DFT results

We ran PET-MAD-S 1.6+D3(BJ) (machine-learned potential) on Zr2Zn4SiGeN8 (P1, No. 1) and found that its shear modulus (Hill average) is 70.68 GPa, its Young's modulus (Hill average) is 186.1 GPa, its highest zone-centre vibration of the computed cell is 820.4 cm⁻¹, its Poisson's ratio (Hill average) is 0.317, its longitudinal speed of sound in a polycrystal is 6.808 km/s and its transverse speed of sound in a polycrystal is 3.526 km/s. When NiYSb (F-43m, No. 216) is calculated with PBE, the shear modulus (Hill average) is 55.77 GPa, the Young's modulus (Hill average) is 138.8 GPa, the elastic constant C11 is 185.0 GPa, the elastic constant C12 is 43.48 GPa, the elastic constant C44 is 47.53 GPa and the Poisson's ratio (Hill average) is 0.245. When TaCs3O8 (I-42m, No. 121) is calculated with r²SCAN, the shear modulus (Hill average) is 12.23 GPa, the Young's modulus (Hill average) is 32.39 GPa, the elastic constant C11 is 65.24 GPa, the elastic constant C12 is 22.79 GPa, the elastic constant C13 is 15.91 GPa and the elastic constant C33 is 43.83 GPa. We ran PBE on Mg6SiGe2 (Immm) and found that its shear modulus (Hill average) is 43.97 GPa, its Young's modulus (Hill average) is 102.9 GPa, its Poisson's ratio (Hill average) is 0.170, its longitudinal speed of sound in a polycrystal is 6.396 km/s, its transverse speed of sound in a polycrystal is 4.034 km/s and its elastic Debye temperature is 473.2 K. We ran PET-OMAD-S+D3(BJ) (machine-learned potential) on Sn4SSe7 (Pm, No. 6) and found that its shear modulus (Hill average) is 20.74 GPa, its Young's modulus (Hill average) is 54.16 GPa and its Poisson's ratio (Hill average) is 0.305. When CdK4As2 (R-3m, No. 166) is calculated with r²SCAN, the shear modulus (Hill average) is 7.85 GPa, the Young's modulus (Hill average) is 20.27 GPa, the elastic constant C11 is 28.94 GPa, the elastic constant C12 is 9.45 GPa, the elastic constant C13 is 7.42 GPa and the elastic constant C33 is 39.54 GPa. When TaScB2 (Pmn2_1, No. 31) is calculated with PET-OMAD-S (machine-learned potential), the shear modulus (Hill average) is 146.4 GPa and the Young's modulus (Hill average) is 346.2 GPa. We ran EAM (force field) on AgAu4 (R-3m, No. 166) and found that its shear modulus (Hill average) is 29.68 GPa, its Young's modulus (Hill average) is 83.54 GPa, its elastic constant C11 is 203.7 GPa, its elastic constant C12 is 132.0 GPa, its elastic constant C13 is 118.7 GPa and its elastic constant C33 is 206.7 GPa. We ran PET-MAD-S 1.6 (machine-learned potential) on Ga3In2AsN4 (P1, No. 1) and found that its shear modulus (Hill average) is 68.68 GPa, its Young's modulus (Hill average) is 175.9 GPa, its highest zone-centre vibration of the computed cell is 598.3 cm⁻¹, its energy of mixing from In2Ga3As5 and In2Ga3N5 in the C2 structure is 132.0 meV/atom, its Poisson's ratio (Hill average) is 0.280 and its Vickers hardness (empirical estimate) is 10.37 GPa. When NiFeS4 (P2/m, No. 10) is calculated with MACE-MPA-0 (machine-learned potential), the shear modulus (Hill average) is 74.19 GPa, the Young's modulus (Hill average) is 185.9 GPa, the Poisson's ratio (Hill average) is 0.253, the longitudinal speed of sound in a polycrystal is 6.839 km/s, the transverse speed of sound in a polycrystal is 3.934 km/s and the elastic Debye temperature is 539.5 K. We ran MACE-MPA-0 (machine-learned potential) on RuOs3GeSn3 (P1, No. 1) and found that its shear modulus (Hill average) is 75.35 GPa, its Young's modulus (Hill average) is 196.6 GPa, its highest zone-centre vibration of the computed cell is 230.6 cm⁻¹, its energy of mixing from Ru4GeSn3 and Os4GeSn3 in the R3 structure is -3.564 meV/atom, its Poisson's ratio (Hill average) is 0.304 and its longitudinal speed of sound in a polycrystal is 4.431 km/s. When ZrHfN2 (P2/m, No. 10) is calculated with PET-OMat-S (machine-learned potential), the shear modulus (Hill average) is 132.9 GPa, the Young's modulus (Hill average) is 337.4 GPa, the highest zone-centre vibration of the computed cell is 507.9 cm⁻¹, the Poisson's ratio (Hill average) is 0.270, the longitudinal speed of sound in a polycrystal is 6.368 km/s and the transverse speed of sound in a polycrystal is 3.577 km/s. We ran MEAM (force field) on NiPd (C2/m, No. 12) and found that its shear modulus (Hill average) is 61.66 GPa, its Young's modulus (Hill average) is 166.7 GPa, its Poisson's ratio (Hill average) is 0.352, its longitudinal speed of sound in a polycrystal is 5.074 km/s, its transverse speed of sound in a polycrystal is 2.425 km/s and its elastic Debye temperature is 344.7 K. We ran EAM (force field) on W3Fe (Fm-3m, No. 225) and found that its shear modulus (Hill average) is 125.6 GPa, its Young's modulus (Hill average) is 323.4 GPa, its highest zone-centre vibration of the computed cell is 227.7 cm⁻¹, its energy of mixing from W and Fe in the Im-3m structure is -96.25 meV/atom, its Poisson's ratio (Hill average) is 0.287 and its longitudinal speed of sound in a polycrystal is 4.984 km/s. When Ti5HfN6 (C2/m, No. 12) is calculated with MACE-MPA-0 (machine-learned potential), the shear modulus (Hill average) is 150.2 GPa, the Young's modulus (Hill average) is 374.4 GPa, the Poisson's ratio (Hill average) is 0.246, the longitudinal speed of sound in a polycrystal is 8.004 km/s, the transverse speed of sound in a polycrystal is 4.643 km/s and the elastic Debye temperature is 712.8 K. We ran PET-MAD-S 1.6 (machine-learned potential) on KRbGeF6 (P3m1, No. 156) and found that its shear modulus (Hill average) is 16.98 GPa, its Young's modulus (Hill average) is 43.30 GPa, its elastic constant C11 is 66.17 GPa, its elastic constant C12 is 22.67 GPa, its elastic constant C13 is 16.59 GPa and its elastic constant C33 is 48.65 GPa. We ran LDA on CuAu-type GaCuSe2 (remark: doubtful) and found that its shear modulus (Hill average) is 31.66 GPa, its Young's modulus (Hill average) is 83.46 GPa, its elastic constant C11 is 124.1 GPa, its elastic constant C12 is 40.63 GPa, its elastic constant C13 is 63.51 GPa and its elastic constant C33 is 105.0 GPa. We ran SevenNet-0 (machine-learned potential) on Ti3Co2NiSi2Ge (Pm) and found that its shear modulus (Hill average) is 55.01 GPa, its Young's modulus (Hill average) is 148.5 GPa, its highest zone-centre vibration of the computed cell is 385.4 cm⁻¹ and its energy of mixing from Ti3Co2NiSi3 and Ti3Co2NiGe3 in the Amm2 structure is -5.209 meV/atom. When AlGaNAs (P222_1, No. 17) is calculated with r²SCAN, the shear modulus (Hill average) is 60.77 GPa, the Young's modulus (Hill average) is 154.4 GPa, the Poisson's ratio (Hill average) is 0.271, the Vickers hardness (empirical estimate) is 9.176 GPa, the longitudinal speed of sound in a polycrystal is 6.344 km/s and the transverse speed of sound in a polycrystal is 3.558 km/s. We ran PET-OMat-S (machine-learned potential) on AlGa4P4As (Imm2, No. 44) and found that its shear modulus (Hill average) is 46.85 GPa, its Young's modulus (Hill average) is 115.9 GPa, its Poisson's ratio (Hill average) is 0.237, its Vickers hardness (empirical estimate) is 7.074 GPa, its longitudinal speed of sound in a polycrystal is 5.891 km/s and its transverse speed of sound in a polycrystal is 3.459 km/s. We ran PET-OMAD-S (machine-learned potential) on Cd6Se3Te2S (Cm, No. 8) and found that its shear modulus (Hill average) is 14.24 GPa, its Young's modulus (Hill average) is 38.85 GPa, its highest zone-centre vibration of the computed cell is 264.6 cm⁻¹ and its energy of mixing from Cd2SeTe and Cd2SeS in the R3m structure is -0.605 meV/atom. We ran PET-OMat-S+D3(BJ) (machine-learned potential) on In2SeS (Pmn21) (remark: doubtful: it relaxed to a cell whose proportions differ from the given one's by over 8%) and found that its shear modulus (Hill average) is 17.47 GPa, its Young's modulus (Hill average) is 44.27 GPa, its Poisson's ratio (Hill average) is 0.267, its longitudinal speed of sound in a polycrystal is 3.084 km/s, its transverse speed of sound in a polycrystal is 1.739 km/s and its elastic Debye temperature is 198.4 K. As measured, InAs (F-43m) has a shear modulus of 28 GPa, a Young's modulus of 74 GPa, a C11 of 83.29 GPa (zincblende, 298 K, n-type, ultrasound), a C12 of 45.3 GPa, a C44 of 39.5 GPa (single crystal, 293 K, ultrasonic) and a Poisson's ratio of 0.3. When InAs is calculated with GFN1-xTB (tight binding), the shear modulus (Hill average) is 13.40 GPa, the Young's modulus (Hill average) is 37.03 GPa, the elastic constant C11 is 63.31 GPa, the elastic constant C12 is 46.82 GPa, the elastic constant C44 is 18.55 GPa and the Poisson's ratio (Hill average) is 0.382. When Ti2HfN3 (P-3m1, No. 164) is calculated with PET-MAD-S 1.6 (machine-learned potential), the shear modulus (Hill average) is 148.8 GPa, the Young's modulus (Hill average) is 368.6 GPa, the elastic constant C11 is 416.1 GPa, the elastic constant C12 is 121.8 GPa, the elastic constant C13 is 160.8 GPa and the elastic constant C33 is 400.7 GPa. When Ga6N3P2As (P3m1) is calculated with PET-MAD-S 1.6 (machine-learned potential), the shear modulus (Hill average) is 59.91 GPa, the Young's modulus (Hill average) is 152.7 GPa, the elastic constant C11 is 187.2 GPa, the elastic constant C12 is 70.04 GPa, the elastic constant C13 is 65.93 GPa and the elastic constant C33 is 240.9 GPa. We ran PET-OMat-S (machine-learned potential) on YSc4N5 (C2/m) and found that its shear modulus (Hill average) is 139.1 GPa and its Young's modulus (Hill average) is 332.5 GPa. When AlGaInAs3 (P3m1, No. 156) is calculated with PET-OMat-S+D3(BJ) (machine-learned potential), the shear modulus (Hill average) is 31.78 GPa, the Young's modulus (Hill average) is 81.63 GPa, the elastic constant C11 is 110.9 GPa, the elastic constant C12 is 40.87 GPa, the elastic constant C13 is 35.29 GPa and the elastic constant C33 is 122.8 GPa. In the lab, CdGeAs2 (I-42d) shows a shear modulus of 28 GPa, a Young's modulus of 76.2 GPa, a C11 of 98 GPa (single crystal), a C12 of 60.5 GPa (single crystal), a C13 of 59.7 GPa (tetragonal, single crystal, 298 K) and a C33 of 83.4 GPa (chalcopyrite, single crystal, 290 K, ultrasonic wave velocity). When chalcopyrite CdGeAs2 is calculated with SevenNet-0 (machine-learned potential), the shear modulus (Hill average) is 12.13 GPa, the Young's modulus (Hill average) is 33.59 GPa, the elastic constant C11 is 60.93 GPa, the elastic constant C12 is 44.86 GPa, the elastic constant C13 is 42.06 GPa and the elastic constant C33 is 59.07 GPa. When HfZrTiN3 (Imm2) is calculated with SevenNet-0 (machine-learned potential), the shear modulus (Hill average) is 107.7 GPa, the Young's modulus (Hill average) is 287.0 GPa, the Poisson's ratio (Hill average) is 0.332, the longitudinal speed of sound in a polycrystal is 6.975 km/s, the transverse speed of sound in a polycrystal is 3.497 km/s and the elastic Debye temperature is 520.4 K. When HgZnCd3SeTe4 (C222, No. 21) is calculated with Stillinger-Weber (force field), the shear modulus (Hill average) is 20.47 GPa, the Young's modulus (Hill average) is 53.56 GPa, the highest zone-centre vibration of the computed cell is 252.4 cm⁻¹, the energy of mixing from Cd3Hg2SeTe4 and Cd3Zn2SeTe4 in the I-4m2 structure is 1.057 meV/atom, the Poisson's ratio (Hill average) is 0.308 and the longitudinal speed of sound in a polycrystal is 3.424 km/s. We ran r²SCAN on ZnHg2Te3 (Imm2, No. 44) and found that its shear modulus (Hill average) is 16.58 GPa, its Young's modulus (Hill average) is 44.06 GPa, its Poisson's ratio (Hill average) is 0.329, its longitudinal speed of sound in a polycrystal is 3.019 km/s, its transverse speed of sound in a polycrystal is 1.525 km/s and its elastic Debye temperature is 158.8 K. We ran PBE on Al4As3P (Pm, No. 6) and found that its shear modulus (Hill average) is 36.99 GPa, its Young's modulus (Hill average) is 92.99 GPa, its highest zone-centre vibration of the computed cell is 400.4 cm⁻¹, its energy of mixing from AlP and AlAs in the R-3m structure is 10.03 meV/atom, its Poisson's ratio (Hill average) is 0.257 and its Vickers hardness (empirical estimate) is 5.586 GPa.